How well do first-principles methods describe Cs3Bi2Br9 perovskite?

Lattice constant c: calculated: GGA-PBEsol 9.81 Å; GGA-PBE 10.12 Å; HSE 10.03 Å; MS2 9.938 Å; LAK 9.965 Å; r²SCANh 9.928 Å; rVV10 9.87 Å; PBE0 10.03 Å; RPBE 10.52 Å; DFT-LDA 9.591 Å; r²SCAN+D4 9.875 Å; r²SCAN 9.935 Å; optB86b-vdW 9.82 Å; BEEF-vdW 10.21 Å | lab: 9.842 Å (layered vacancy-ordered perovskite, 300 K, powder XRD)
Lattice constant a: calculated: MS2 8.047 Å; revPBE 8.521 Å; GGA-PBEsol 7.912 Å; r²SCAN 8.035 Å; RPBE 8.561 Å; HSEsol 7.938 Å; GGA-PBE 8.206 Å; DFT-LDA 7.688 Å; B3LYP 8.357 Å; vdW-DF-cx 7.921 Å; HSE 8.147 Å; r²SCANh 8.032 Å; PBE0 8.149 Å; r²SCAN-L 8 Å | lab: 7.969 Å (trigonal (I), 300 K, powder XRD)
Static dielectric constant: calculated: r²SCAN+rVV10 9.5; r²SCAN and r²SCAN+rVV10 9.52 | lab: 11.75 (single crystal)
Volume: calculated: PBE0 41.18 Å³/atom; revTPSS 41.01 Å³/atom; PET-OMat-S (machine-learned potential) 42.31 Å³/atom; BLYP 46.35 Å³/atom; r²SCANh 39.62 Å³/atom; vdW-DF-cx 38.1 Å³/atom; GGA-PBEsol 37.99 Å³/atom; DFT-LDA 35.06 Å³/atom; LAK 39.55 Å³/atom; r²SCAN 39.7 Å³/atom; HSE 41.15 Å³/atom; r²SCAN+D3 38.38 Å³/atom; HSE06+D3 37.17 Å³/atom; rev-vdW-DF2 38.25 Å³/atom | lab: 38.79 Å³/atom (diffraction)
Band gap: calculated: HSE 3.13 eV; rVV10 2.26 eV; GGA-PBEsol 2.39 eV; QSGW, on the r²SCAN+rVV10 structure 4.72 eV; B3LYP, on the r²SCAN+rVV10 structure 3.53 eV; PBE0 3.98 eV; GW (G0W0 from r²SCAN) 4.21 eV; DFT-LDA 2.17 eV; HISS, on the r²SCAN+rVV10 structure 3.39 eV; r²SCAN with spin-orbit coupling, on the r²SCAN+rVV10 structure 1.92 eV; revPBE 2.81 eV; MS2 2.74 eV; r²SCAN 2.88 eV; GGA-PBE 2.61 eV | lab: 2.84 eV (optical gap, at the exciton peak, at room temperature, by spectroscopic ellipsometry, on a single crystal); 2.58 eV (optical gap, layered vacancy-ordered triple perovskite, powder, 300 K, diffuse reflectance); 2.5 eV; 2.62 eV (optical gap, powder, absorption edge)
Bulk modulus: calculated: r²SCAN+rVV10 16 GPa | lab: 12 GPa (powder, synchrotron XRD in diamond anvil cell); 12.3 GPa (powder)